DFT results

r²SCAN gives SnGe4C [I-4m2, no. 119] an energy of formation of 0.51 eV per atom.
GGA-PBEsol gives cadmium(II) telluride (+1.5% equibiaxial strain in (111)) (remark: without LO-TO splitting) a top optical phonon of 139 cm⁻¹. Experimentally, unstrained CdTe (F-43m) has a highest zone-centre phonon of 141 cm⁻¹ (Raman scattering).
GGA-PBEsol predicts that anatase TiO2 [I41/amd] (remark: without LO-TO splitting) has a top optical phonon of 622 cm⁻¹. In experiments on it, the highest zone-centre phonon is 639 cm⁻¹ (anatase, powder, Raman).
PET-OMAD-S (machine-learned potential) predicts that Ti2ZrC3 [I4/mmm, no. 139] has a volume of 11.0 Å³ per atom.
PET-MAD-S 1.6 (machine-learned potential) predicts that LuCuS2 [P3m1, no. 156] has a mean lattice thermal conductivity at 300 K of 5.064 W/(m K), a lattice thermal conductivity across the c axis at 300 K of 5.737 W/(m K), a lattice thermal conductivity along the c axis at 300 K of 3.717 W/(m K) and a mean lattice thermal conductivity at 300 K with a single isotope of each element of 5.082 W/(m K).
PET-OMAD-S (machine-learned potential) gives NaCl-type strontium monoselenide a bulk modulus of 40 GPa. In the lab, SrSe (Fm-3m) shows a bulk modulus of 46.7 GPa (298 K, isothermal).
LDA predicts that calcium dichloride [Fm-3m, no. 225] (remark: without LO-TO splitting) has a top optical phonon of 206 cm⁻¹.
PBEsol+D3(BJ) gives GaAl2P2As [P3m1, no. 156] a volume of 20.8 Å³ per atom.
revTPSS gives LaZn [Pm-3m, no. 221] an energy of formation of -0.27 eV per atom. Measurements on it find a formation enthalpy of -59.99 kJ/mol, or -0.3109 eV/atom (powder, 298 K, solution calorimetry in liquid tin).
LDA gives wurtzite CdS [P63mc] a mean electron mass of 0.11 electron masses. In experiments on CdS (P63mc), the electron mass is 0.21 m_e (hexagonal).
GGA-PBEsol predicts that rock salt scandium monoarsenide (remark: without LO-TO splitting) has a top optical phonon of 248 cm⁻¹.
PET-OMat-S (machine-learned potential) predicts that IrCu [P-6m2, no. 187] has a volume of 13.5 Å³ per atom.
GGA-PBEsol predicts that KSnP [P63mc] (on the lattice of KSnAs) (remark: without LO-TO splitting) has a top optical phonon of 288 cm⁻¹.
GGA-PBEsol predicts that cristobalite-type BAsO4 [I-4] (+0.5% biaxial strain in the (001) plane) has a shear modulus (Hill average) of 40.81 GPa, a Young's modulus (Hill average) of 96.75 GPa, an elastic constant C11 of 113.3 GPa, an elastic constant C12 of -12.83 GPa and an elastic constant C13 of 43.22 GPa.
HSE predicts that wurtzite gallium monophosphide has a calculated smallest direct gap of 2.217 eV. As measured, GaP (P63mc) has a band gap of 2.19 eV (nanostructure, film, 10 K, photoluminescence excitation).
GGA-PBEsol predicts that fluorite-type PtAl2 [Fm-3m] (+1.6% biaxial strain in the (110) plane) has a volume of 17.3 Å³ per atom. Experimentally, unstrained PtAl2 (Fm-3m) has a volume of 17.20 Å³/atom (diffraction).